Simulation summary

[r2SCAN meta-GGA] TiV2Mo(110) surface (space group F-43m, #216), 6.5 Å thick film: calculated band gap = 0.00 eV
[HSE06 hybrid DFT] Ag2ClF2 (space group Fddd, #70), Se(Cl) center, 1 out of 6 (remark: doubtful: the cells may differ in a second way, such as a distortion that only some of them made, so their differences needn't come from the stated change): density of states within about 0.4 eV of the Fermi level = 0.320 states/eV per atom
[AM05] La3NiAl5 (space group P31m, #157), V(Al)^{0} center (6-fold site), 27-site supercell: density of states within about 0.4 eV of the Fermi level = 0.696 states/eV per atom
[rMS-RPBEl] Ti3Fe2Ga(110) surface (space group P4/mmm, #123), 6.2 Å thick film: density of states within about 0.2 eV of the Fermi level = 0.856 states/eV per atom
[DFT (PBEsol)] La2Fe2Al2C(010) surface (space group C2/m, #12), 6.3 Å thick film: calculated band gap = 0.00 eV
[SG4] Pd4Ni2Si5Ge3 (space group Cm, #8): density of states within about 0.4 eV of the Fermi level = 0.338 states/eV per atom
[DFT (PBEsol)] Ta2NbW3Al2 (space group C2, #5): calculated band gap = 0.00 eV
[r2SCAN meta-GGA] Sc2O3 (space group R-3c, #167): formation energy = -3.86 eV per atom [experiment: Sc2O3 (Ia-3): formation enthalpy = -1909.9 kJ/mol (298 K)]
[HISS] Ti3Ta2Ru4Co(110) surface (space group P4mm, #99), 6.4 Å thick film: calculated band gap = 0.00 eV
[SOGGA11] ordered Ta0.5Nb0.5As (space group Imm2, #44), V(Nb)^{0} center, 36-atom supercell at -2.4% (001) epitaxial strain, {001} in tetragonal indexing: calculated gap between filled and empty levels = 0.000 eV
[HSEsol] ordered Ba0.75Sr0.25Au (space group Im-3m, #229), V(Ba)^{0} center, 32-site supercell: density of states within about 0.4 eV of the Fermi level = 0.627 states/eV per atom
[DFT (PBEsol)] Sc3CP (space group Cmcm), N substituting for C, 1 in 6: substitution energy = -2.64 eV
[DFT (PBEsol)] Ti8Al3 (space group C2/m): density of states within about 0.4 eV of the Fermi level = 1.071 states/eV per atom
[r2SCAN meta-GGA] FePt3Ni12 (space group I4/mmm, #139), V(Ni)^{0} center (next to 8 Ni and 4 Pt), 32-site supercell: density of states within about 0.4 eV of the Fermi level = 0.917 states/eV per atom, spin polarisation near the Fermi level = -66.32 %, net spin moment of the cell = 26.72 μB, largest spin moment on one atom = 3.265 μB
[r2SCAN meta-GGA] Sr2HfPbO6(010) surface (space group P21/c, #14), 11.8 Å thick film: electron affinity = 4.15 eV
[HSE06 hybrid DFT] SrAu2Ga (space group P63/mmc, #194), Ag(Au) center, 1 out of 16: density of states within about 0.4 eV of the Fermi level = 0.389 states/eV per atom
[DFT (PBEsol)] Sc2FeCo3(10-10) surface (space group P63/mmc, #194), 4.2 Å thick film: surface energy = 2.15 J/m²
[HSE06 hybrid DFT] Mg2InBi (space group P4/mmm, #123), Sn(Bi) center, 1 out of 8: substitution energy = 0.09 eV
[r2SCAN meta-GGA] SrMnSi, slab cut parallel to the (100) plane, ~10 Å thick, indexed on the ordered crystal's axes, outermost Sr replaced by Ba: work function = 2.48 eV
[PBEsol+DMFT] SrLaCoH6(110) surface (space group F-43m, #216), 5.1 Å thick film: largest lasting moment of a d shell in the paramagnet = 0.279 μB, largest instantaneous moment of a d shell = 1.310 μB, mass enhancement of the quasiparticles = 1.123
[DFT (PBEsol)] Ta4Mo5(110) surface (space group I4/mmm, #139), 13.6 Å thick film: surface energy = 2.91 J/m²
[r2SCAN meta-GGA] LaCo2AsN(100) surface (space group Cmcm, #63), 7.5 Å thick film: work function = 3.57 eV
[r2SCAN meta-GGA] ilmenite-type ZnSnO3 (space group R-3, #148): calculated smallest direct gap = 2.274 eV [experiment: band gap = 3.7 eV (powder, optical absorption)]
[r2SCAN+rVV10] GeSbTe3 (space group P21/m) (remark: doubtful): density of states within about 0.2 eV of the Fermi level = 0.528 states/eV per atom
[r2SCAN+D3(BJ)] AlB2P3 (space group P63mc, #186), Ge(B) center (site 2 of 2), 1 out of 16: substitution energy = 1.74 eV
[HISS] Ca3YZr2N6 (space group C2/m, #12): calculated band gap = 0.00 eV
[PBEsol+DMFT] SrLaNi10 (space group Pmmm, #47), Ag(Ni) center (site 3 of 5), 1 out of 20: largest lasting moment of a d shell in the paramagnet = 0.282 μB, largest instantaneous moment of a d shell = 1.020 μB
[HSE06 hybrid DFT] tetragonal V5Si3(101) surface, 8.4 Å thick film: calculated band gap = 0.00 eV [experiment: bulk V5Si3 (I4/mcm): band gap = 0 eV (metallic, no gap)]
[DFT (PBEsol)] Mn4CuS8(001) surface (space group F-43m, #216), 9.2 Å thick film (remark: not the ground state; doubtful): largest spin moment on one atom = 1.992 μB
[optB88-vdW] Sn4PtS5Se5 (space group Cm), sheet, 1 layer: calculated smallest direct gap = 1.041 eV
[r2SCAN meta-GGA] α-Zn3BPO7, Fe(Zn) center (site 1 of 3), 1 out of 12: net spin moment of the cell = 4 μB, largest spin moment on one atom = 3.499 μB
[r2SCAN meta-GGA] Y3Ag2Al(10-10) surface (space group P-3m1, #164), 17.5 Å thick film: calculated band gap = 0.00 eV